First-principles data

hcp gold (space group #194), +0.8% biaxial strain in the (11-20) plane / PBE / mean atomic volume 18.0 Å3/atom; vs measured: unstrained Au (P63/mmc): volume 17.77 Å³/atom (diffraction)
AlGa2N3 (space group #44) / SevenNet-l3i5 (machine-learned potential) / mean atomic volume 11.4 Å3/atom